DFT results

According to r²SCAN+rVV10, CuAg3Al8 (P4/mmm) has a calculated bandgap energy of 0.00 eV. According to DFT-r2SCAN, monoclinic Hf1 S1 Se1 (P21/m, monoclinic) has a calculated bandgap energy of 1.12 eV. According to DFT-r2SCAN, Mo3NiB3 (Cmcm) has a calculated bandgap energy of 0.00 eV. At the DFT-HSE06 level, PbSnF2 (P63/mmc) shows a calculated bandgap energy of 0.00 eV. At the DFT-HSE06 level, PtSc6Cl10 (P-1) shows a calculated bandgap energy of 1.20 eV. At the r²SCAN+D4 level, Cd(NH3)2Br2 (C2/m) shows a calculated bandgap energy of 3.85 eV. At the DFT-HSE06 level, rhombohedral Cl6 Ga1 Nb1 (R-3, rhombohedral) shows a calculated bandgap energy of 2.11 eV. According to DFT-HSE06, SnICl2 (P-1) has a calculated bandgap energy of 2.58 eV. Measurements on Ba1 N2 Zr1 (P4/nmm) find a band gap of 1.97 eV (polycrystal, optical absorption edge). According to DFT-HSE06, tetragonal Ba1 N2 Zr1 (P4/nmm, tetragonal) has a calculated bandgap energy of 2.04 eV. According to DFT-PBEsol, hexagonal Cu1 La2 (P63/mmc, hexagonal) has a calculated bandgap energy of 0.00 eV. At the DFT-HSE06 level, tetragonal sodium hydroxide (NaOH) (P4/nmm, tetragonal) shows a calculated bandgap energy of 4.95 eV. At the DFT-HSE06 level, KH4ClF4 (I-42m) shows a calculated bandgap energy of 7.52 eV. As measured, WS2 (2H, P63/mmc) has a band gap of 1.35 eV (bulk). According to DFT-HSE06, 2M-tungsten disulphide has a calculated bandgap energy of 0.00 eV. According to DFT-r2SCAN, tetragonal K7 Se1 (P4/nmm, tetragonal) (treated as non-magnetic) has a calculated bandgap energy of 0.00 eV. According to DFT-HSE06, Ca2ScSbO6 (P21/c) has a calculated bandgap energy of 5.78 eV. Experimentally, LiZnN (F-43m) has a band gap of 1.91 eV (at an unstated temperature). At the rev-vdW-DF2 level, hexagonal lithium zinc nitride (LiZnN) (P63mc, hexagonal) shows a calculated bandgap energy of 0.39 eV.